DFT results

Compound; Symmetry; System; experiment; Theory; Result
tetragonal Hf2VRh; I4_1/amd; -; -; GGA-PBEsol; "density 12.47 g/cm³; mean distance to the nearest neighbour 2.754 Å; lattice constant a 6.549 Å; lattice constant c 12.69 Å"
Cu3Au-type PdCu3; -; -2% equibiaxial strain in (001); -; GGA-PBEsol; "density 10.24 g/cm³; mean distance to the nearest neighbour 2.533 Å; shortest distance from Pd to its first shell of neighbours 2.533 Å; longest distance from Pd to its first shell of neighbours 2.594 Å; strain normal to the (001) plane 2.656 %"
tetragonal BaZnSbF; P4/nmm; -; a = 4.438 Å (powder); GGA-PBE; "density 5.772 g/cm³; mean distance to the nearest neighbour 2.729 Å; lattice constant a 4.482 Å; lattice constant c 9.839 Å; mean distance from the Sb site to its 4 nearest neighbours 2.777 Å"
rhombohedral Co3FeSi4; R3; -; -; GGA-PBEsol; "density 6.745 g/cm³; mean distance to the nearest neighbour 2.286 Å; lattice constant a 6.222 Å; lattice constant c 7.600 Å; mean distance from the Co site to its 13 nearest neighbours 2.515 Å"
cubic Cr3CuZn4; Im-3m; -; -; GGA-PBE; "density 7.066 g/cm³; mean distance to the nearest neighbour 2.638 Å; lattice constant a 6.092 Å; mean distance from the Cr site to its 8 nearest neighbours 2.638 Å"
ScBi3O6; P-3m1; -; -; GGA-PBE; "density 7.710 g/cm³; mean distance to the nearest neighbour 2.296 Å; lattice constant a 3.800 Å; lattice constant c 13.22 Å; mean distance from the Bi site to its first shell of neighbours 2.362 Å"
tetragonal YCo2Si2; I4/mmm; -; a = 3.888, c = 9.734 Å (powder, X-ray diffraction); GGA-PBEsol; "density 6.146 g/cm³; mean distance to the nearest neighbour 2.394 Å; lattice constant a 3.831 Å; lattice constant c 9.679 Å; mean distance from the Si site to its 5 nearest neighbours 2.296 Å"
monoclinic WNbMo2; P2/m; -; -; GGA-PBEsol; "density 12.24 g/cm³; mean distance to the nearest neighbour 2.735 Å; lattice constant a 2.743 Å; lattice constant b 4.467 Å; lattice constant c 5.265 Å; β of the conventional cell 99.78 °"
L11 PtCo; R-3m; -; PtCo (P4/mmm): density 15.7 g/cm³ (permanent-magnet alloy, 76.7 wt% Pt); GGA-PBE; "density 15.50 g/cm³; mean distance to the nearest neighbour 2.659 Å; lattice constant a 2.701 Å; lattice constant c 12.92 Å; mean distance from the Co site to its 12 nearest neighbours 2.680 Å"
SnSi2; Fm-3m; -; -; GGA-PBE; "density 4.124 g/cm³; mean distance to the nearest neighbour 2.838 Å; lattice constant a 6.555 Å; shortest distance from Sn to another atom 2.838 Å"
cubic NiFe; Pm-3m; -; NiFe (tetrataenite, P4/mmm): density 8.28 g/cm³; GGA-PBEsol; "density 8.610 g/cm³; mean distance to the nearest neighbour 2.430 Å; lattice constant a 2.806 Å; shortest distance from Ni to another atom 2.430 Å"
ilmenite NaBiO3; R-3; -; density 6.5 g/cm³ (given as relative density), a = 5.567, c = 15.989 Å (neutron powder diffraction); r²SCAN; "density 6.490 g/cm³; mean distance to the nearest neighbour 2.145 Å; lattice constant a 5.587 Å; lattice constant c 15.90 Å; shortest distance from Bi to another atom 2.094 Å"
Ru5Ni; P-6m2; -; -; GGA-PBEsol; "density 12.09 g/cm³; mean distance to the nearest neighbour 2.579 Å; lattice constant a 2.675 Å; lattice constant c 12.50 Å; mean distance from the Ni site to its 12 nearest neighbours 2.613 Å"
SnCd6SeTe6; Cm; -; -; GGA-PBE; "density 6.655 g/cm³; mean distance to the nearest neighbour 2.940 Å; lattice constant a 7.655 Å; lattice constant b 4.314 Å; lattice constant c 24.86 Å; β of the conventional cell 95.40 °"
cubic Rb2SnF6; Fm-3m; -; -; r²SCAN; "density 4.065 g/cm³; mean distance to the nearest neighbour 2.224 Å; lattice constant a 8.705 Å; mean distance from the F site to its first shell of neighbours 1.979 Å"
zinc-blende GaP; F-43m; -; density 4.14 g/cm³, a = 5.45 Å (300 K); GGA-PBE; "density 4.007 g/cm³; mean distance to the nearest neighbour 2.384 Å; lattice constant a 5.506 Å; mean distance from the P site to its 4 nearest neighbours 2.384 Å"
orthorhombic Ru2GeSi; Pmn2_1; -; -; GGA-PBEsol; "density 9.058 g/cm³; mean distance to the nearest neighbour 2.455 Å; lattice constant a 2.974 Å; lattice constant b 5.862 Å; lattice constant c 6.370 Å; mean distance from the Ru site to its 10 nearest neighbours 2.658 Å"
rhombohedral KLiNb2O6; R3; -; -; GGA-PBE; "density 4.169 g/cm³; mean distance to the nearest neighbour 1.984 Å; lattice constant a 5.643 Å; lattice constant c 14.21 Å; mean distance from the K site to its 6 nearest neighbours 2.770 Å"
tetragonal YPtSn2; P4/mmm; -; -; GGA-PBEsol; "density 10.21 g/cm³; mean distance to the nearest neighbour 3.092 Å; lattice constant a 4.439 Å; lattice constant c 4.305 Å; mean distance from the Y site to its 12 nearest neighbours 3.107 Å"
hexagonal TaC; P6_3/mmc; -; TaC (fcc, Fm-3m): density 14.5 g/cm³; GGA-PBEsol; "density 12.44 g/cm³; mean distance to the nearest neighbour 2.124 Å; lattice constant a 3.680 Å; lattice constant c 4.392 Å; shortest distance from Ta to another atom 2.124 Å"
orthorhombic Y2Mg3Ag5; Amm2; -; -; r²SCAN; "density 5.940 g/cm³; mean distance to the nearest neighbour 2.750 Å; lattice constant a 6.166 Å; lattice constant b 6.626 Å; lattice constant c 10.81 Å; mean distance from the Ag site to its first shell of neighbours 2.798 Å"
Cs2SnCl3I3; R3m; -; -; GGA-PBE; "density 3.737 g/cm³; mean distance to the nearest neighbour 2.943 Å; lattice constant a 8.273 Å; lattice constant c 19.60 Å; mean distance from the Sn site to its 6 nearest neighbours 2.695 Å"
rhombohedral CuMnS2; R-3m; -; -; GGA-PBEsol; "density 4.834 g/cm³; mean distance to the nearest neighbour 2.173 Å; lattice constant a 3.248 Å; lattice constant c 20.59 Å; mean distance from the Mn site to its 6 nearest neighbours 2.279 Å"
cubic NbN; Fm-3m; -; density 8.4 g/cm³ (NaCl type), a = 4.37 Å (NaCl type); GGA-PBE; "density 8.280 g/cm³; mean distance to the nearest neighbour 2.205 Å; lattice constant a 4.410 Å; shortest distance from Nb to another atom 2.205 Å"
trigonal Ge2InBiTe5; P-3m1; -; -; rev-vdW-DF2; "density 6.720 g/cm³; mean distance to the nearest neighbour 2.951 Å; lattice constant a 4.260 Å; lattice constant c 34.81 Å; mean distance from the Bi site to its 6 nearest neighbours 3.158 Å"
trigonal CdBeSeTe; P3m1; -; -; GGA-PBE; "density 5.237 g/cm³; mean distance to the nearest neighbour 2.485 Å; lattice constant a 4.123 Å; lattice constant c 7.064 Å; mean distance from the Be site to its 4 nearest neighbours 2.451 Å"
cubic K2SeBr6; Fm-3m; -0.5% [110] uniaxial strain; -; r²SCAN; "density 3.671 g/cm³; mean distance to the nearest neighbour 2.825 Å; shortest distance from K to its first shell of neighbours 3.691 Å; longest distance from K to its first shell of neighbours 3.711 Å; mean transverse strain 0.133 %"
cubic Fe; Fm-3m; +3% equibiaxial strain in (110); unstrained Fe (α, Im-3m): density 7.87 g/cm³; GGA-PBEsol; "density 8.923 g/cm³; mean distance to the nearest neighbour 2.390 Å; shortest distance from Fe to its first shell of neighbours 2.390 Å; longest distance from Fe to its first shell of neighbours 2.480 Å"
rhombohedral CrTa3N4; R-3m; -; -; GGA-PBE; "density 13.07 g/cm³; mean distance to the nearest neighbour 2.167 Å; lattice constant a 3.089 Å; lattice constant c 30.01 Å; mean distance from the Ta site to its 6 nearest neighbours 2.201 Å"
Mg3Zn5O8; P3m1; P3m1 order with 12% unlike pairs; -; GGA-PBEsol; "density 4.631 g/cm³; mean distance to the nearest neighbour 1.971 Å; lattice constant a 3.253 Å; lattice constant c 20.65 Å"
cubic IrSi; P2_13; -; IrSi (Pnma): density 13.065 g/cm³ (X-ray); GGA-PBE; "density 13.48 g/cm³; mean distance to the nearest neighbour 2.486 Å; lattice constant a 4.770 Å; mean distance from the Ir site to its 13 nearest neighbours 2.748 Å"
trigonal Pt6GeSi2; P31m; -; -; GGA-PBEsol; "density 16.30 g/cm³; mean distance to the nearest neighbour 2.431 Å; lattice constant a 6.612 Å; lattice constant c 3.495 Å; mean distance from the Pt site to its first shell of neighbours 2.784 Å"